Computed values

Calculations on the (100) surface of Ga3P2As (I-4m2) (7.8 Å film) with PBEsol yield an IP of 5.16 eV. When Bi2O2Se (I4/mmm) is measured, the ionisation energy is 5.1 eV (n-type, valence band level). Calculations on the bismuth oxyselenide (101) surface (I4/mmm) (11.1 Å thick layer) with PBEsol yield an IP of 4.63 eV. With HSE06+D3(BJ), we obtain for an ultrathin sheet of Bi3SbTe6 (Cm) (2 ML) an IP of 5.12 eV. When WS2 (R3m) is measured, the ionisation energy is 5.74 eV (film, 1 layer). With PBE+D3(BJ), we obtain for an ultrathin sheet of rhombohedral tungsten disulfide (2 ML) (remark: doubtful) an IP of 5.21 eV. With HSE06@PBE, we obtain for the (100) surface of HfO2 (Pca21) (10.5 Å film) an IP of 5.11 eV. Calculations on the (010) surface of LaYSc2O6 (Cm) (6.9 Å film) with PBEsol yield an IP of 4.50 eV. With PBEsol, we obtain for the alpha-cristobalite-like carbon dioxide (001) surface (P4_12_12) (7.0 Å thick layer) an IP of 9.09 eV. Experimentally, SnO (P4/nmm) has an ionisation energy of 4.65 eV (film, p-type, measured in air, photoelectron spectroscopy in air). Calculations on an ultrathin sheet of tin monoxide (Pmn2_1) (2 ML) with LDA yield an IP of 5.39 eV. With LDA, we obtain for an ultrathin sheet of γ-indium monoselenide (2 ML) an IP of 5.70 eV. Calculations on an ultrathin sheet of Hf4PtS8Se2 (Cm) (1L) with PBE+D3(BJ) yield an IP of 5.82 eV. With PBEsol, we obtain for the baddeleyite-type NbNO (010) surface (7.5 Å thick layer) an IP of 3.14 eV. Calculations on an ultrathin sheet of tungsten sulfoselenide (C2/m) (2 ML) with r²SCAN+D3(BJ)-ATM yield an IP of 5.29 eV. Calculations on the InGaBAs3 (11-20) surface (P3m1) (7.9 Å thick layer) with r2SCAN yield an IP of 5.01 eV. When CdTe (F-43m) is measured, the ionisation energy is 5.9 eV (photoemission threshold). Calculations on the hexagonal cadmium telluride (10-10) surface (16.2 Å thick layer) with HSE06 yield an IP of 5.80 eV. Calculations on a sheet of AlIn5TeSe3S2 with PBEsol (remark: doubtful) yield an IP of 5.75 eV. With PBE, we obtain for the In2Al3As4Sb (11-20) surface (R3m) (6.4 Å thick layer) an IP of 5.10 eV.